Relaxed structures from a DFT study of Mo on Pb's site in PbSe (Fm-3m)

They can include metastable forms and reference structures, such as a clean host or a free molecule. Learned potentials proposed many of the starting structures, and made any amorphous part.

A periodic cell (MoPb26Se27, charge +4), relaxed in r2SCAN+rVV10:
54
Lattice="9.2109 0 -9.2109 0 9.2109 -9.2109 9.2109 9.2109 0" pbc="T T T"
Se 9.181 9.203 -15.815
Se 12.28 12.264 -15.362
Se 15.388 15.369 -15.396
Pb 9.217 6.156 -15.324
Pb 9.204 12.253 -15.344
Pb 15.334 12.316 -15.337
Pb 12.318 15.316 -15.324
Se 9.197 6.131 -12.281
Se 6.143 9.207 -12.291
Pb 9.238 9.218 -12.3
Se 12.297 9.209 -12.299
Se 9.198 12.288 -12.28
Pb 12.301 12.315 -12.303
Se 15.361 12.254 -12.282
Pb 15.327 15.313 -12.313
Se 12.246 15.37 -12.255
Se 2.616 9.204 -9.25
Se 9.211 2.537 -9.224
Se 6.152 6.128 -9.233
Se 12.276 6.131 -9.206
Pb 3.103 6.154 -9.211
Pb 9.221 6.178 -9.207
Pb 15.339 6.165 -9.211
Pb 6.118 9.219 -9.19
Se 9.213 9.214 -9.214
Pb 12.303 9.212 -9.236
Se 15.809 9.213 -9.187
Mo 18.414 9.209 -9.21
Pb 3.086 12.257 -9.224
Se 6.152 12.292 -9.231
Pb 9.208 12.251 -9.217
Se 12.275 12.29 -9.199
Pb 15.328 12.269 -9.213
Se 9.217 15.882 -9.216
Se 6.177 3.053 -6.179
Se 9.225 6.13 -6.156
Se 3.065 6.164 -6.154
Pb 3.062 9.207 -6.161
Se 9.231 12.291 -6.157
Pb 6.105 0.002 -6.108
Pb 3.102 3.114 -6.114
Pb 6.122 6.106 -6.118
Se 6.126 9.21 -6.134
Pb 9.19 9.213 -6.116
Se 12.284 9.217 -6.146
Pb 3.113 0.004 -3.111
Pb 6.111 3.112 -3.105
Pb 3.099 6.105 -3.093
Se 6.145 6.156 -3.074
Pb 9.22 6.168 -3.088
Pb 6.157 9.21 -3.061
Pb 9.219 12.266 -3.101
Se 3.041 3.053 -3.043
Se 9.246 9.215 -2.623

A periodic cell (MoPb26Se27, charge +2, atomic moments summing to 1.8 μB), relaxed in r2SCAN+rVV10:
54
Lattice="9.2109 0 -9.2109 0 9.2109 -9.2109 9.2109 9.2109 0" pbc="T T T"
Se 9.184 9.208 -15.766
Se 12.277 12.255 -15.364
Se 15.358 15.374 -15.377
Pb 15.354 12.313 -15.343
Pb 12.293 15.318 -15.348
Se 9.202 6.161 -12.275
Pb 3.094 9.213 -12.299
Se 6.135 9.204 -12.295
Pb 9.24 9.22 -12.3
Se 12.299 9.206 -12.309
Se 9.205 12.248 -12.271
Se 15.355 12.244 -12.284
Pb 12.297 12.313 -12.286
Pb 9.221 15.344 -12.251
Pb 15.353 15.318 -12.287
Se 12.262 15.374 -12.282
Pb 9.225 3.086 -12.242
Se 9.209 2.668 -9.22
Pb 6.186 3.084 -9.204
Pb 12.255 3.084 -9.213
Se 6.155 6.158 -9.227
Pb 9.221 6.157 -9.207
Se 12.257 6.164 -9.218
Se 2.663 9.207 -9.246
Pb 6.127 9.218 -9.189
Se 9.213 9.22 -9.216
Pb 12.303 9.216 -9.235
Se 15.753 9.205 -9.194
Se 6.157 12.248 -9.223
Pb 9.22 12.34 -9.21
Se 12.258 12.254 -9.214
Pb 6.178 15.344 -9.209
Pb 12.262 15.344 -9.215
Se 9.208 15.724 -9.222
Se 6.153 3.04 -6.159
Pb 9.217 3.083 -6.175
Se 3.062 6.169 -6.158
Se 9.211 6.165 -6.172
Pb 3.048 9.209 -6.171
Se 9.216 12.254 -6.17
Pb 9.216 15.345 -6.167
Pb 6.128 0.002 -6.126
Pb 3.09 3.107 -6.13
Pb 6.142 6.11 -6.134
Se 6.118 9.207 -6.13
Pb 9.194 9.216 -6.123
Se 12.283 9.211 -6.145
Se 3.058 3.039 -3.066
Pb 6.146 3.107 -3.073
Pb 3.086 6.111 -3.078
Se 6.139 6.159 -3.079
Pb 6.172 9.215 -3.045
Se 9.237 9.205 -2.674
Mo 9.207 9.205 -0.008

A periodic cell (MoPb26Se27), relaxed in r2SCAN+rVV10 with forces of up to 0.10 eV/Å left:
54
Lattice="9.2109 0 -9.2109 0 9.2109 -9.2109 9.2109 9.2109 0" pbc="T T T"
Se 9.285 9.216 -15.578
Se 12.351 12.279 -15.305
Se 15.425 15.371 -15.325
Pb 9.182 9.191 -12.442
Pb 15.291 15.334 -12.36
Pb 12.232 12.286 -12.34
Se 9.268 6.158 -12.25
Se 6.213 9.209 -12.225
Se 12.344 9.22 -12.228
Se 9.262 12.294 -12.242
Se 15.414 12.281 -12.242
Se 12.329 15.374 -12.228
Pb 9.139 6.018 -9.294
Pb 5.983 9.193 -9.256
Pb 12.203 9.182 -9.282
Pb 9.146 12.163 -9.302
Pb 15.311 12.246 -9.29
Pb 12.206 15.338 -9.265
Se 9.272 2.665 -9.162
Se 6.201 6.148 -9.178
Se 12.333 6.16 -9.16
Mo 0.039 9.212 -9.19
Se 2.844 9.225 -9.158
Se 9.223 9.169 -9.213
Se 15.883 9.234 -9.166
Se 6.196 12.292 -9.178
Se 12.322 12.286 -9.155
Se 9.285 15.824 -9.167
Pb 9.17 3.043 -6.225
Pb 6.1 6.111 -6.195
Pb 12.245 6.127 -6.193
Pb 3.02 9.195 -6.199
Pb 9.155 9.176 -6.226
Pb 15.319 9.201 -6.205
Pb 6.099 12.281 -6.202
Pb 12.241 12.257 -6.192
Pb 9.168 15.337 -6.232
Se 6.212 3.064 -6.114
Se 3.138 6.157 -6.089
Se 9.286 6.154 -6.117
Se 6.219 9.212 -6.096
Se 12.359 9.216 -6.089
Se 9.282 12.28 -6.118
Pb 6.077 3.068 -3.147
Pb 3.032 6.117 -3.126
Pb 9.151 6.139 -3.109
Pb 6.096 9.205 -3.13
Pb 12.225 9.191 -3.121
Pb 9.145 12.231 -3.129
Se 3.117 3.067 -3.017
Se 6.197 6.145 -3.029
Se 9.276 9.214 -2.571
Pb 2.996 3.047 -0.054
Pb 6.118 6.158 -0.08

A periodic cell (MoPb26Se27, atomic moments summing to 3.1 μB), relaxed in r2SCAN+rVV10:
54
Lattice="9.2109 0 -9.2109 0 9.2109 -9.2109 9.2109 9.2109 0" pbc="T T T"
Pb 12.293 12.283 -18.372
Se 9.204 9.214 -15.745
Se 12.259 12.274 -15.38
Se 15.336 15.351 -15.412
Pb 6.221 9.213 -15.347
Pb 9.27 12.282 -15.349
Pb 12.344 15.35 -15.296
Pb 6.175 6.145 -12.254
Se 9.154 6.145 -12.319
Se 6.085 9.197 -12.342
Pb 9.24 9.219 -12.279
Se 12.214 9.204 -12.306
Pb 6.174 12.28 -12.258
Se 9.154 12.257 -12.324
Se 15.301 12.261 -12.337
Se 12.225 15.351 -12.302
Pb 9.243 3.08 -12.205
Pb 12.318 6.137 -12.229
Pb 3.084 9.213 -12.21
Pb 12.316 12.291 -12.232
Pb 9.248 15.349 -12.212
Se 9.176 2.686 -9.253
Se 6.109 6.146 -9.271
Se 15.623 9.199 -9.274
Se 6.104 12.254 -9.272
Se 9.174 15.71 -9.255
Pb 6.226 3.081 -9.188
Pb 9.264 6.15 -9.165
Pb 3.091 6.157 -9.157
Se 12.232 6.156 -9.226
Se 2.679 9.214 -9.224
Pb 6.155 9.217 -9.191
Se 9.204 9.218 -9.226
Pb 12.36 9.22 -9.18
Pb 9.263 12.329 -9.167
Se 12.229 12.274 -9.226
Pb 6.219 15.346 -9.184
Se 6.125 3.056 -6.204
Se 3.048 6.146 -6.169
Se 9.201 6.155 -6.195
Se 6.121 9.204 -6.213
Se 12.245 9.21 -6.182
Se 9.202 12.276 -6.197
Pb 3.13 3.079 -6.089
Pb 6.203 6.137 -6.113
Pb 0.063 6.158 -6.129
Pb 3.118 9.214 -6.103
Pb 9.251 9.219 -6.071
Pb 6.199 12.29 -6.113
Se 3.012 3.056 -3.091
Se 6.09 6.134 -3.126
Pb 6.159 9.213 -3.061
Se 9.153 9.199 -2.804
Mo 9.178 9.205 -0.039

A periodic cell (MoPb26Se27, charge +1, atomic moments summing to 2.6 μB), relaxed in r2SCAN+rVV10:
54
Lattice="9.2109 0 -9.2109 0 9.2109 -9.2109 9.2109 9.2109 0" pbc="T T T"
Se 9.218 9.209 -15.704
Pb 6.154 9.212 -15.355
Se 12.279 12.273 -15.361
Se 15.364 15.358 -15.386
Pb 12.304 15.348 -15.337
Se 9.191 6.148 -12.276
Pb 3.075 9.213 -12.276
Se 6.128 9.202 -12.297
Pb 9.221 9.218 -12.32
Se 12.246 9.206 -12.27
Se 9.193 12.257 -12.273
Pb 12.294 12.292 -12.276
Se 15.34 12.262 -12.3
Pb 15.357 15.344 -12.282
Se 12.252 15.359 -12.277
Pb 9.22 3.067 -12.243
Pb 9.219 15.361 -12.248
Se 9.205 2.677 -9.223
Pb 6.185 3.067 -9.21
Pb 12.268 3.067 -9.2
Se 6.153 6.147 -9.237
Pb 3.063 6.153 -9.2
Pb 9.227 6.191 -9.201
Se 12.248 6.154 -9.214
Se 2.723 9.209 -9.213
Pb 6.11 9.216 -9.21
Se 9.211 9.226 -9.217
Pb 12.332 9.218 -9.215
Se 15.681 9.205 -9.231
Se 6.156 12.256 -9.235
Pb 9.226 12.319 -9.204
Se 12.249 12.263 -9.212
Pb 6.18 15.36 -9.211
Se 9.204 15.711 -9.225
Se 6.155 3.053 -6.173
Pb 9.23 3.068 -6.163
Pb 0.02 6.155 -6.156
Se 3.067 6.151 -6.152
Se 9.215 6.155 -6.179
Se 6.162 9.205 -6.178
Se 12.279 9.211 -6.153
Se 9.217 12.265 -6.178
Pb 3.095 3.082 -6.126
Pb 6.156 6.132 -6.136
Pb 3.083 9.216 -6.137
Pb 9.214 9.218 -6.096
Pb 6.155 12.291 -6.137
Se 3.043 3.053 -3.064
Pb 6.147 3.075 -3.072
Pb 3.084 6.132 -3.064
Se 6.127 6.141 -3.091
Pb 6.141 9.208 -3.077
Se 9.195 9.205 -2.748
Mo 9.207 9.202 -0.011

A periodic cell (MoPb26Se27, charge +3, atomic moments summing to 1.1 μB), relaxed in r2SCAN+rVV10 with forces of up to 0.18 eV/Å left:
54
Lattice="9.2109 0 -9.2109 0 9.2109 -9.2109 9.2109 9.2109 0" pbc="T T T"
Pb 15.377 15.374 -18.414
Se 9.2 9.219 -15.761
Se 12.293 12.275 -15.356
Se 15.378 15.375 -15.389
Pb 15.342 12.314 -15.349
Pb 12.306 15.326 -15.337
Se 9.196 6.162 -12.269
Se 6.147 9.216 -12.288
Pb 9.241 9.216 -12.3
Se 12.3 9.218 -12.302
Se 9.203 12.279 -12.263
Pb 12.293 12.312 -12.305
Se 15.354 12.266 -12.288
Pb 15.348 15.322 -12.295
Pb 9.228 15.371 -12.261
Se 12.251 15.375 -12.267
Mo 9.207 0.009 -9.212
Se 9.216 2.662 -9.22
Pb 9.223 6.14 -9.202
Pb 3.075 6.155 -9.216
Se 6.159 6.157 -9.233
Se 12.256 6.157 -9.212
Se 2.663 9.219 -9.238
Pb 6.122 9.216 -9.186
Se 9.214 9.208 -9.216
Pb 12.3 9.211 -9.244
Se 15.756 9.227 -9.207
Se 6.164 12.285 -9.227
Pb 9.204 12.258 -9.222
Se 12.265 12.284 -9.203
Pb 15.35 12.285 -9.218
Se 9.216 15.786 -9.225
Se 6.174 3.066 -6.172
Pb 9.205 3.063 -6.162
Se 3.076 6.172 -6.151
Se 9.221 6.161 -6.175
Pb 3.058 9.218 -6.162
Se 12.282 9.225 -6.152
Se 9.23 12.279 -6.167
Pb 6.12 0.01 -6.122
Pb 3.083 3.116 -6.133
Pb 6.138 6.125 -6.128
Pb 0.01 6.153 -6.147
Se 6.128 9.22 -6.134
Pb 9.189 9.213 -6.121
Pb 3.105 0.011 -3.106
Pb 0.004 3.075 -3.079
Pb 6.126 3.113 -3.093
Pb 3.094 6.124 -3.085
Se 6.136 6.166 -3.088
Pb 6.164 9.22 -3.057
Se 3.049 3.064 -3.049
Se 9.239 9.223 -2.676
Pb 3.06 3.064 -0.021

A periodic cell (MoPb63Se64, charge +2, atomic moments summing to 1.8 μB), relaxed in r2SCAN+rVV10:
128
Lattice="-12.2813 0 12.2813 0 12.2813 12.2813 -12.2813 12.2813 0" pbc="T T T"
Pb -3.045 3.056 0.017
Se -12.279 12.283 2.684
Pb -6.135 3.08 3.085
Se -3.063 3.073 3.068
Se -6.138 6.143 3.073
Pb -3.072 6.145 3.086
Pb -9.199 6.153 3.086
Pb -12.286 9.236 3.064
Se -9.21 9.219 3.069
Pb -6.142 9.208 3.084
Pb -15.323 12.284 3.058
Pb -9.234 12.285 3.055
Pb -12.282 15.335 3.063
Pb -9.198 3.081 6.145
Se -6.136 3.071 6.145
Pb -3.073 3.082 6.144
Pb -12.276 6.147 6.147
Se -9.208 6.143 6.143
Pb -6.136 6.146 6.145
Se -3.063 6.143 6.147
Pb -15.353 9.208 6.146
Se -12.274 9.228 6.124
Pb -9.2 9.208 6.14
Se -6.137 9.218 6.144
Pb -18.417 12.284 6.145
Se -15.331 12.285 6.133
Se -9.217 12.284 6.131
Se -12.275 15.341 6.124
Pb -3.072 9.208 6.15
Pb -12.27 12.285 6.225
Pb -9.232 0.003 9.232
Pb -12.267 3.053 9.23
Se -9.211 3.074 9.22
Pb -6.138 3.082 9.206
Se -12.273 6.127 9.228
Pb -9.199 6.145 9.205
Se -6.134 6.143 9.218
Pb -3.073 6.155 9.204
Se -15.342 9.216 9.222
Pb -12.275 9.194 9.185
Se -9.215 9.217 9.226
Pb -6.13 9.209 9.206
Se -3.064 9.223 9.22
Se -18.429 12.285 9.231
Pb -15.377 12.285 9.183
Se -12.28 12.286 9.197
Pb -9.188 12.285 9.192
Se -6.124 12.285 9.224
Se -15.342 15.355 9.222
Pb -12.275 15.384 9.181
Se -9.215 15.352 9.226
Se -12.273 18.443 9.229
Mo -12.278 0.005 12.284
Se -12.277 2.655 12.286
Pb -9.225 3.056 12.278
Pb -18.415 6.146 12.286
Se -15.335 6.119 12.288
Se -9.219 6.119 12.282
Pb -12.278 6.219 12.285
Pb -21.507 9.233 12.274
Se -18.448 9.227 12.288
Pb -15.376 9.193 12.287
Se -12.277 9.195 12.285
Pb -9.173 9.189 12.285
Se -6.108 9.228 12.282
Se -21.898 12.284 12.286
Pb -18.337 12.284 12.293
Se -15.367 12.286 12.282
Pb -12.277 12.294 12.286
Se -9.189 12.285 12.285
Pb -6.218 12.287 12.278
Se -2.659 12.283 12.286
Se -18.448 15.341 12.288
Se -6.105 15.343 12.282
Pb -15.381 15.386 12.286
Se -12.279 15.379 12.284
Pb -9.176 15.381 12.285
Pb -18.417 18.427 12.286
Pb -12.275 18.365 12.287
Se -15.334 18.45 12.289
Se -9.218 18.451 12.283
Pb -15.329 21.514 12.293
Se -12.278 21.906 12.286
Se -12.28 6.128 15.343
Se -15.339 9.217 15.345
Se -9.212 9.213 15.349
Se -18.431 12.284 15.346
Se -6.127 12.284 15.338
Se -15.339 15.352 15.345
Se -9.212 15.353 15.349
Se -12.279 18.444 15.344
Pb -12.278 9.19 15.389
Pb -15.368 12.284 15.377
Se -12.277 12.284 15.373
Pb -9.179 12.284 15.386
Se -21.49 15.347 15.351
Pb -18.423 15.359 15.366
Pb -12.278 15.38 15.387
Pb -21.48 18.414 15.367
Se -18.42 18.424 15.354
Pb -15.353 18.424 15.368
Pb -18.415 21.486 15.366
Se -15.343 21.495 15.35
Pb -12.285 12.287 18.346
Se -12.279 9.229 18.446
Pb -18.418 12.284 18.425
Se -15.338 12.285 18.438
Se -9.224 12.284 18.436
Se -12.28 15.342 18.449
Pb -21.481 15.36 18.421
Se -18.418 15.35 18.426
Pb -15.354 15.362 18.433
Pb -24.557 18.427 18.426
Se -21.49 18.424 18.424
Pb -18.417 18.422 18.427
Se -15.344 18.425 18.429
Pb -21.479 21.486 18.427
Se -18.417 21.497 18.426
Pb -12.27 9.237 21.508
Pb -15.32 12.284 21.516
Se -15.344 15.35 21.502
Pb -18.41 15.361 21.486
Pb -21.479 18.425 21.486
Se -18.415 18.426 21.499
Pb -15.352 18.416 21.488
Se -21.492 21.496 21.503
Pb -18.417 21.489 21.488
Se -12.277 12.284 21.882

A periodic cell (MoPb63Se64, charge +3, atomic moments summing to 1 μB), relaxed in r2SCAN+rVV10:
128
Lattice="-12.2813 0 12.2813 0 12.2813 12.2813 -12.2813 12.2813 0" pbc="T T T"
Pb -6.141 6.138 0.002
Se -12.287 12.279 2.637
Pb -6.142 3.077 3.084
Se -3.07 3.065 3.068
Pb -9.197 6.149 3.086
Se -6.14 6.14 3.07
Pb -3.087 6.133 3.089
Pb -12.284 9.221 3.075
Se -9.22 9.215 3.063
Pb -6.142 9.201 3.089
Pb -15.347 12.281 3.069
Pb -9.226 12.281 3.055
Pb -12.286 15.336 3.069
Pb -9.198 3.078 6.14
Se -6.142 3.069 6.141
Pb -3.086 3.077 6.139
Pb -12.28 6.14 6.142
Se -9.212 6.139 6.143
Pb -6.14 6.142 6.143
Se -3.066 6.14 6.143
Se -12.275 9.223 6.103
Pb -9.195 9.201 6.141
Se -6.139 9.214 6.143
Pb -3.082 9.202 6.15
Pb -18.42 12.281 6.141
Se -15.331 12.281 6.13
Se -9.221 12.28 6.127
Pb -6.14 12.281 6.143
Se -12.279 15.336 6.1
Pb -12.281 18.419 6.144
Pb -12.272 12.278 6.228
Se -9.213 3.067 9.211
Pb -6.144 3.079 9.195
Se -12.282 6.107 9.224
Pb -9.194 6.134 9.196
Se -6.141 6.14 9.217
Pb -3.085 6.152 9.199
Se -15.336 9.212 9.229
Pb -12.28 9.185 9.188
Se -9.217 9.213 9.223
Pb -6.134 9.202 9.201
Se -3.058 9.217 9.225
Pb -21.503 12.28 9.224
Se -18.435 12.281 9.233
Pb -15.384 12.282 9.179
Se -12.283 12.28 9.196
Pb -9.184 12.28 9.186
Se -6.125 12.281 9.224
Pb -3.052 12.281 9.229
Se -9.22 15.348 9.219
Se -15.339 15.351 9.225
Pb -12.284 15.378 9.178
Se -12.281 18.451 9.224
Se -12.287 2.602 12.288
Se -15.34 6.109 12.283
Se -9.223 6.109 12.283
Pb -12.282 6.215 12.284
Pb -21.491 9.225 12.279
Se -18.46 9.223 12.288
Pb -15.377 9.184 12.285
Se -12.279 9.187 12.285
Pb -9.172 9.18 12.286
Se -6.098 9.225 12.281
Pb -3.069 9.223 12.288
Mo -24.556 12.281 12.277
Se -21.914 12.279 12.287
Pb -18.337 12.278 12.294
Se -15.371 12.279 12.281
Pb -12.283 12.274 12.288
Se -9.194 12.28 12.285
Pb -6.224 12.281 12.274
Se -2.636 12.278 12.289
Pb -21.498 15.332 12.279
Se -18.463 15.335 12.285
Se -6.102 15.336 12.277
Pb -3.073 15.338 12.287
Pb -15.387 15.378 12.281
Se -12.281 15.368 12.281
Pb -9.184 15.374 12.282
Pb -12.281 18.338 12.285
Pb -18.421 18.421 12.283
Se -15.341 18.449 12.283
Se -9.222 18.453 12.283
Se -12.286 21.964 12.288
Se -12.281 6.11 15.343
Se -15.342 9.211 15.348
Se -9.223 9.209 15.342
Se -18.435 12.28 15.343
Se -6.127 12.28 15.333
Se -21.503 15.343 15.342
Se -15.345 15.348 15.344
Se -9.226 15.348 15.338
Se -18.421 18.421 15.35
Se -12.28 18.452 15.344
Pb -12.278 9.18 15.39
Pb -15.376 12.28 15.38
Se -12.278 12.279 15.375
Pb -9.177 12.279 15.386
Pb -18.427 15.358 15.366
Pb -12.282 15.372 15.379
Pb -21.477 18.408 15.369
Pb -15.366 18.427 15.369
Pb -18.416 21.483 15.37
Se -15.347 21.495 15.354
Pb -12.291 12.281 18.341
Se -15.34 12.281 18.437
Se -9.231 12.281 18.437
Se -18.423 15.348 18.422
Pb -21.48 15.359 18.417
Pb -15.367 15.359 18.426
Se -21.496 18.421 18.424
Pb -18.422 18.418 18.423
Se -15.349 18.422 18.424
Pb -21.474 21.482 18.428
Se -18.419 21.492 18.425
Pb -15.361 21.485 18.426
Se -12.283 9.224 18.467
Se -12.286 15.337 18.463
Pb -12.274 9.227 21.5
Se -15.341 15.346 21.503
Pb -12.277 15.333 21.497
Pb -18.419 15.36 21.478
Pb -21.475 18.427 21.478
Se -18.422 18.422 21.496
Pb -15.366 18.411 21.481
Se -21.491 21.494 21.497
Pb -18.419 21.483 21.482
Se -12.285 12.278 21.915

A periodic cell (MoPb63Se64, charge +4), relaxed in r2SCAN+rVV10:
128
Lattice="-12.2813 0 12.2813 0 12.2813 12.2813 -12.2813 12.2813 0" pbc="T T T"
Mo -0.006 0.001 0.008
Pb -3.07 3.072 0
Pb -6.141 6.142 0.001
Pb -9.208 9.21 0.003
Se -12.276 12.28 2.588
Pb -3.068 0.001 3.07
Pb -6.135 3.088 3.089
Se -3.062 3.061 3.063
Pb 0 3.07 3.07
Pb -9.194 6.146 3.087
Se -6.141 6.141 3.066
Pb -3.089 6.138 3.091
Pb -12.278 9.21 3.073
Se -9.22 9.217 3.062
Pb -6.145 9.195 3.088
Pb -9.21 12.28 3.071
Pb -6.142 0 6.143
Pb -9.194 3.087 6.147
Se -6.14 3.067 6.141
Pb -3.089 3.089 6.136
Pb -12.281 6.14 6.143
Se -9.215 6.141 6.141
Pb -6.14 6.142 6.142
Se -3.064 6.141 6.143
Pb 0.001 6.142 6.143
Se -12.282 9.223 6.098
Pb -9.195 9.197 6.138
Se -6.14 9.216 6.142
Pb -3.085 9.196 6.149
Se -15.342 12.282 6.095
Se -9.227 12.282 6.096
Pb -6.141 12.282 6.142
Se -12.283 15.339 6.096
Pb -12.283 12.282 6.222
Pb -9.211 0 9.214
Pb -12.281 3.071 9.211
Se -9.22 3.061 9.221
Pb -6.147 3.088 9.194
Se -12.28 6.096 9.227
Pb -9.193 6.138 9.195
Se -6.139 6.142 9.216
Pb -3.085 6.147 9.196
Se -15.338 9.223 9.224
Pb -12.28 9.177 9.18
Se -9.22 9.221 9.222
Pb -6.134 9.197 9.198
Se -3.059 9.218 9.223
Pb 0.002 9.212 9.212
Se -18.466 12.281 9.222
Pb -15.389 12.282 9.175
Se -12.278 12.282 9.186
Pb -9.176 12.282 9.178
Se -6.094 12.282 9.229
Pb -3.068 12.282 9.212
Se -15.339 15.341 9.224
Se -9.22 15.342 9.221
Pb -12.28 15.39 9.175
Se -12.279 18.468 9.227
Se -12.278 2.584 12.28
Pb -9.211 3.069 12.282
Se -15.336 6.093 12.284
Se -9.224 6.095 12.282
Pb -6.141 6.14 12.282
Pb -12.279 6.221 12.282
Se -18.466 9.225 12.281
Pb -15.387 9.175 12.283
Se -12.282 9.181 12.284
Pb -9.175 9.176 12.283
Se -6.095 9.222 12.284
Se -21.979 12.28 12.282
Pb -18.344 12.282 12.279
Se -15.377 12.28 12.285
Pb -12.281 12.282 12.283
Se -9.184 12.283 12.28
Pb -6.219 12.281 12.285
Se -2.586 12.28 12.278
Se -18.467 15.34 12.281
Se -6.095 15.339 12.284
Pb -15.387 15.387 12.282
Se -12.279 15.381 12.282
Pb -9.175 15.388 12.281
Pb -12.281 18.341 12.282
Se -15.337 18.47 12.283
Se -9.226 18.468 12.281
Pb -15.349 21.493 12.282
Se -12.277 21.982 12.281
Se -12.282 6.093 15.338
Se -15.341 9.221 15.343
Se -9.222 9.222 15.341
Se -18.469 12.281 15.335
Se -6.093 12.282 15.344
Se -21.502 15.344 15.342
Se -15.341 15.341 15.342
Se -9.222 15.34 15.341
Se -18.422 18.421 15.349
Se -12.281 18.469 15.339
Se -15.342 21.501 15.344
Pb -12.28 9.174 15.392
Pb -15.386 12.281 15.387
Se -12.283 12.28 15.379
Pb -9.172 12.281 15.392
Pb -18.427 15.367 15.367
Pb -12.281 15.385 15.387
Pb -21.475 18.416 15.368
Pb -15.369 18.424 15.37
Pb -18.415 21.474 15.37
Pb -12.277 12.281 18.346
Se -18.421 15.347 18.422
Pb -21.476 15.366 18.418
Pb -15.366 15.367 18.427
Se -21.497 18.421 18.421
Pb -18.421 18.421 18.423
Se -15.347 18.422 18.424
Pb -21.473 21.475 18.429
Se -18.421 21.496 18.423
Pb -15.367 21.475 18.419
Se -12.279 9.224 18.468
Se -15.334 12.281 18.471
Se -9.22 12.281 18.468
Se -12.279 15.339 18.468
Se -15.342 15.346 21.503
Pb -18.417 15.367 21.477
Pb -21.474 18.424 21.475
Se -18.42 18.421 21.499
Pb -15.366 18.418 21.477
Se -21.5 21.502 21.502
Pb -18.425 21.475 21.476
Se -12.28 12.28 21.981

A periodic cell (MoPb63Se64, charge +2, atomic moments summing to 1.9 μB), relaxed in r2SCAN+rVV10:
128
Lattice="-12.2813 0 12.2813 0 12.2813 12.2813 -12.2813 12.2813 0" pbc="T T T"
Pb -3.044 3.05 0.006
Mo -12.278 12.283 0.006
Se -12.278 12.283 2.696
Pb -9.231 12.283 3.05
Pb -6.134 3.079 3.083
Se -3.06 3.067 3.068
Se -6.138 6.143 3.069
Pb -3.072 6.143 3.083
Pb -9.2 6.152 3.081
Pb -12.278 9.237 3.054
Se -9.21 9.217 3.073
Pb -6.146 9.21 3.084
Pb -15.323 12.283 3.05
Pb -12.277 15.33 3.053
Pb -9.199 3.079 6.146
Se -6.137 3.068 6.144
Pb -3.075 3.08 6.145
Pb -12.276 6.144 6.147
Se -9.212 6.144 6.143
Pb -6.136 6.145 6.145
Se -3.06 6.145 6.147
Se -12.278 9.229 6.125
Pb -9.197 9.21 6.137
Se -6.136 9.217 6.145
Pb -18.419 12.284 6.145
Se -15.337 12.284 6.122
Se -9.225 12.285 6.123
Se -12.277 15.343 6.124
Pb -3.074 9.212 6.152
Pb -12.278 12.287 6.208
Pb -9.23 0.005 9.237
Pb -12.275 3.054 9.234
Se -9.213 3.067 9.22
Pb -6.139 3.08 9.207
Se -12.276 6.125 9.231
Pb -9.2 6.143 9.209
Se -6.133 6.145 9.221
Pb -3.072 6.152 9.209
Se -15.343 9.221 9.222
Pb -12.275 9.181 9.187
Se -9.212 9.221 9.223
Pb -6.128 9.213 9.207
Se -3.062 9.22 9.217
Se -18.439 12.283 9.226
Pb -15.386 12.287 9.178
Se -12.275 12.285 9.188
Pb -9.169 12.285 9.178
Se -6.118 12.285 9.232
Se -9.212 15.349 9.223
Se -15.344 15.352 9.22
Pb -12.276 15.393 9.187
Se -12.275 18.447 9.229
Se -12.274 2.677 12.283
Pb -18.416 6.145 12.286
Se -15.333 6.119 12.288
Se -9.222 6.119 12.285
Pb -12.277 6.219 12.286
Pb -21.511 9.239 12.285
Se -18.44 9.227 12.284
Pb -15.375 9.182 12.286
Se -12.278 9.188 12.285
Pb -9.175 9.178 12.285
Se -6.116 9.229 12.286
Se -21.879 12.288 12.283
Pb -18.354 12.285 12.284
Se -15.377 12.284 12.288
Pb -12.277 12.293 12.286
Se -9.18 12.286 12.283
Pb -6.2 12.287 12.285
Se -2.676 12.282 12.283
Pb -21.507 15.334 12.284
Se -18.44 15.34 12.284
Se -6.115 15.343 12.287
Pb -15.379 15.395 12.286
Se -12.276 15.385 12.287
Pb -9.178 15.392 12.285
Pb -18.418 18.426 12.286
Se -15.332 18.449 12.286
Pb -12.275 18.361 12.286
Se -9.22 18.45 12.284
Pb -15.328 21.518 12.287
Se -12.281 21.884 12.285
Se -12.279 6.122 15.342
Se -15.342 9.221 15.348
Se -18.438 12.283 15.337
Se -6.116 12.284 15.343
Se -15.341 15.348 15.348
Se -9.21 15.348 15.349
Se -12.278 18.445 15.341
Pb -12.276 9.18 15.385
Se -9.209 9.217 15.351
Pb -15.385 12.286 15.393
Se -12.28 12.286 15.381
Pb -9.168 12.284 15.394
Se -21.493 15.349 15.353
Pb -18.424 15.358 15.364
Pb -12.278 15.393 15.387
Pb -21.48 18.418 15.362
Se -18.42 18.425 15.35
Pb -15.352 18.426 15.364
Pb -18.414 21.489 15.365
Se -15.341 21.501 15.352
Se -12.277 9.227 18.447
Pb -18.417 12.284 18.426
Se -15.33 12.284 18.446
Pb -12.277 12.287 18.363
Se -9.219 12.284 18.449
Se -12.276 15.341 18.445
Pb -21.478 15.358 18.421
Se -18.418 15.352 18.426
Pb -15.354 15.359 18.435
Pb -24.558 18.427 18.427
Se -21.493 18.424 18.424
Pb -18.416 18.424 18.427
Se -15.341 18.425 18.428
Pb -21.477 21.49 18.427
Se -18.418 21.501 18.425
Pb -15.356 21.489 18.427
Pb -12.277 9.24 21.518
Pb -15.326 12.286 21.518
Pb -18.406 15.359 21.49
Se -15.344 15.352 21.499
Pb -21.48 18.426 21.49
Se -18.415 18.425 21.502
Pb -15.352 18.417 21.491
Se -21.494 21.502 21.503
Pb -18.418 21.491 21.488
Se -12.278 12.287 21.877
